CaMg2Cu2 in I4/mmm
functional: DFT-r2SCAN
lattice constant a: 4.192 Å
lattice constant c: 11.63 Å

MgLaSc2Pd4 in R-3m, no. 166
functional: DFT-r2SCAN
lattice constant a: 4.561 Å
lattice constant c: 26.40 Å

C14 Laves phase UNi2, point defect Nb_U, 1 in 12
functional: DFT-PBEsol
lattice constant a: 4.831 Å
lattice constant c: 8.094 Å
mean distance from the doped site to its 16 nearest neighbours: 2.877 Å
change in volume per atom: -0.782 %

MnAu2 in Pnma
functional: DFT-PBEsol
lattice constant a: 5.666 Å
lattice constant b: 3.983 Å
lattice constant c: 8.518 Å

V4AuC3 in P63/mmc, no. 194, point defect Ga_Au, 16.7% Ga
functional: DFT-r2SCAN
lattice constant a: 2.919 Å
lattice constant c: 23.00 Å
mean distance from the doped site to its 12 nearest neighbours: 2.863 Å
change in volume per atom: -0.308 %

Hf3Te in P1, no. 1
functional: DFT-r2SCAN
lattice constant a: 5.596 Å
lattice constant b: 8.410 Å
lattice constant c: 8.410 Å

stannite copper cadmium germanium selenide in I-42m, no. 121, point defect Mo_Ge, 1 in 5
functional: DFT-r2SCAN
lattice constant a: 5.776 Å
lattice constant c: 11.10 Å
mean distance from the doped site to its 4 nearest neighbours: 2.439 Å
change in volume per atom: 0.242 %

SrPd4Ag in F-43m
functional: DFT-r2SCAN
lattice constant a: 7.619 Å

aluminum monoxycarbide in I-42d, no. 122, point defect N_O, 1 in 8
functional: DFT-r2SCAN
lattice constant a: 4.429 Å
lattice constant c: 9.114 Å
mean distance from the doped site to its 4 nearest neighbours: 1.900 Å
change in volume per atom: 0.292 %

Zr2TiSnS8 in P2/m, no. 10, point defect Te_S (site 2 of 4), 1 in 16
functional: r2SCAN+D3(BJ)
lattice constant a: 6.335 Å
lattice constant b: 3.619 Å
lattice constant c: 11.87 Å
mean distance from the doped site to its 3 nearest neighbours: 2.888 Å
change in volume per atom: 3.164 %

In5Al2Sb7 in P1, no. 1
functional: DFT-r2SCAN
lattice constant a: 6.442 Å
lattice constant b: 7.887 Å
lattice constant c: 10.18 Å

MgBi2O6 in P42/mnm, Ni substituting for Bi, 1 in 8
functional: DFT-r2SCAN
lattice constant a: 4.797 Å
lattice constant c: 9.638 Å
mean distance from the doped site to its 6 nearest neighbours: 1.902 Å
change in volume per atom: -3.116 %

PtTa2S4Se2, point defect Br_Se in a sheet, 1 in 10
functional: DFT-r2SCAN
lattice constant a: 3.345 Å
lattice constant b: 18.50 Å
height between the outermost atoms: 3.580 Å
mean distance from the doped site to its 3 nearest neighbours: 2.700 Å
change in area per atom: 0.291 %

V3W4C2N5 in P3m1, no. 156, point defect Si_C (site 1 of 2), 25% Si
functional: DFT-r2SCAN
lattice constant a: 2.839 Å
lattice constant c: 19.84 Å
mean distance from the doped site to its 6 nearest neighbours: 2.540 Å
change in volume per atom: 2.948 %

PbCd3Se2Te2 in Cm, no. 8, point defect Sb_Te (next to 4 Cd), 1 in 8
functional: DFT-r2SCAN
lattice constant a: 16.28 Å
lattice constant b: 4.432 Å
lattice constant c: 7.726 Å
mean distance from the doped site to its 4 nearest neighbours: 2.827 Å
change in volume per atom: -0.741 %

TaWMo5 in I4mm, no. 107, point defect Hf_Mo (site 1 of 5), 1 in 25
functional: DFT-r2SCAN
lattice constant a: 3.178 Å
lattice constant c: 22.31 Å
mean distance from the doped site to its 8 nearest neighbours: 2.807 Å
change in volume per atom: 0.784 %

CsCeCdSe3 in Cmcm, no. 63, point defect Rb_Cs, 1 in 6
functional: DFT-PBEsol
lattice constant a: 4.355 Å
lattice constant b: 15.70 Å
lattice constant c: 11.26 Å
mean distance from the doped site to its 13 nearest neighbours: 3.934 Å
change in volume per atom: -0.624 %

BaP2O4H4 in Ccce, no. 68
functional: r2SCAN+D3(BJ)
lattice constant a: 6.266 Å
lattice constant c: 6.136 Å
experiment: a = 6.239, b = 15.584, c = 6.173 Å (296 K, diffraction, on the paper's own axes)

Sr5Ca2 in C2/c, no. 15
functional: DFT-PBEsol
lattice constant a: 18.25 Å
lattice constant b: 7.065 Å
lattice constant c: 10.63 Å
density: 2.514 g/cm³
mean distance to the nearest neighbour: 4.028 Å
β of the conventional cell: 92.85 °

iodine in C2, no. 5
functional: r2SCAN+D3(BJ)
lattice constant a: 7.829 Å
lattice constant b: 4.520 Å
lattice constant c: 14.77 Å

Ba2MoCrO6 in Fm-3m, Sc substituting for Mo, 1 in 4
functional: DFT-r2SCAN
lattice constant a: 8.021 Å
mean distance from the doped site to its 6 nearest neighbours: 2.089 Å
change in volume per atom: 1.140 %

Sn₂Rh in No. 140, Sn-site Re, 1 of 16 replaced
functional: DFT-r2SCAN
lattice constant a: 6.398 Å
lattice constant c: 5.683 Å
mean distance from the doped site to its 15 nearest neighbours: 3.175 Å
change in volume per atom: -1.631 %

BaCaCuAl in R3m, no. 160
functional: DFT-r2SCAN
lattice constant a: 4.330 Å
lattice constant c: 24.79 Å

In7AsSb6 in Cm, Pb substituting for In (site 7 of 7), 1 in 21
functional: DFT-r2SCAN
lattice constant a: 7.986 Å
lattice constant b: 4.609 Å
lattice constant c: 26.46 Å
mean distance from the doped site to its 4 nearest neighbours: 2.915 Å
change in volume per atom: 1.010 %